DFT results

## vacancy-ordered double perovskite cesium platinum iodide, (111) slab, 13.0 Å thin film
DFT (PBEsol) results
ionization potential: 5.38 eV

## SbAsN2, nanosheet
DFT (PBE) results
energy of mixing from AsN and SbN as such sheets: -2.069 meV/atom

## pyrite-type CdS2, antimony dopant on a sulfur site (Sb(S)), 1 out of 16
DFT-LDA results
remark: doubtful
net spin moment of the cell: 0.245 μB
largest spin moment on one atom: 0.079 μB

## WGeSi [I4mm], neutral Ge vacancy, 27-atom cell, from the pure elements
DFT (PBEsol) results
defect formation energy: 2.15 eV

## PdAu2 [Cmcm], (001) slab, 6.2 Å thin film
DFT (PBE) results
remark: doubtful
density of states within about 0.2 eV of the Fermi level: 0.490 states/eV per atom

## Ge3Si8P [P1], middle pair
DFT (PBE) results
computed gap between filled and empty levels: 0.000 eV

## ordered YSc0.5In0.5N2 [R-3m], (11-20) slab, 6.7 Å thin film
DFT (PBEsol) results
mean distance to the nearest neighbour: 2.151 Å
distance between the film's outermost nuclei: 5.049 Å
shortest distance between two atoms: 2.054 Å

## TiIrO4 [P-421m], neutral O vacancy (next to 1 Ir and 2 Ti), 24-atom cell, from the pure elements
SevenNet-l3i5 (machine-learned potential) results
defect formation energy: 2.87 eV

## Si2P2S [Cmc2_1], (010) slab, 6.3 Å thin film
DFT (PBEsol) results
computed smallest direct gap: 0.781 eV

## Co3Ge2 [P-6m2], (11-20) slab, 7.8 Å thin film
PET-OMat-S (machine-learned potential) results
surface energy: 1.38 J/m²

## rock-salt zinc telluride
PET-MAD-S 1.6 (machine-learned potential) results
bulk modulus: 55 GPa
measured: ZnTe (F-43m): bulk modulus 51 GPa

## ordered AlAs0.5Sb0.5 [Pmm2]
DFT (PBE) results
volume: 26.7 Å³ per atom

## TaW2 [Fmmm], (001) slab, 13.5 Å thin film
DFT (PBEsol) results
surface energy: 3.50 J/m²

## TaWMo [I4mm], (110) slab, 4.5 Å thin film
DFT (PBEsol) results
surface energy: 3.22 J/m²

## Ba3Zr2Nb2O12 [R-3m]
DFT (PBEsol) results
mean electron mass: 0.52 electron masses

## cinnabar-type mercuric oxide, neutral missing mercury atom (V(Hg)), cell size N_atoms = 24
DFT-LDA results
computed widest gap near the Fermi level: 0.539 eV
computed gap between filled and empty levels: 0.222 eV
measured: undoped HgO (Pnma): band gap 2.19 eV (photoconductivity)

## L12 Pt3Fe [Pm-3m], ruthenium dopant on an iron site (Ru(Fe)), doped with 12.5% ruthenium
revPBE results
remark: not the ground state; doubtful
density of states within about 0.4 eV of the Fermi level: 1.016 states/eV per atom
spin polarisation near the Fermi level: -29.48 %
net spin moment of the cell: 28.67 μB
largest spin moment on one atom: 3.387 μB

## PtTe2 [P-3m1]
DFT (PBEsol) results
lattice constant a: 4.038 Å
lattice constant c: 5.108 Å
density: 10.37 g/cm³
mean distance to the nearest neighbour: 2.692 Å
shortest distance between two atoms: 2.692 Å
measured: a = 4.026, c = 5.221 Å (Cd(OH)2 type, 293 K, X-ray powder diffraction), density 9.8 g/cm³ (CdI2 type, single crystal, slightly Pt-deficient, trace S, hydrostatic weighing)

## ordered CdS0.5Se0.5 [P3m1], neutral missing cadmium atom (V(Cd)) (next to 3 S and 1 Se), 36-atom host supercell, chemical potentials taken from the elemental phases
MACE-MPA-0 (machine-learned potential) results
defect formation energy: 2.24 eV

## MoSe2 (molybdenum diselenide), nanosheet
DFT (PBEsol) results
electron affinity: 3.95 eV

## RuWN2 [P3m1]
DFT (PBE) results
lattice constant a: 2.890 Å
lattice constant c: 6.396 Å

## TiTaSi2 [P-6m2], neutral missing silicon atom (V(Si)), cell size N_atoms = 36
DFT (PBEsol) results
mean outward shift of the defect site's first shell of neighbours: -0.120 Å
largest shift of a host atom: 1.433 Å

## wurtzite aluminum nitride, (10-10) slab, 10.9 Å thin film
MS2 results
ionization potential: 5.71 eV
measured: AlN (P63mc): ionisation energy 9.5 eV (air-exposed epitaxial film, unchanged after sputter and anneal, synchrotron ARUPS)

## CrSiTeS2, sheet
WC results
remark: not the ground state
ionization potential: 5.54 eV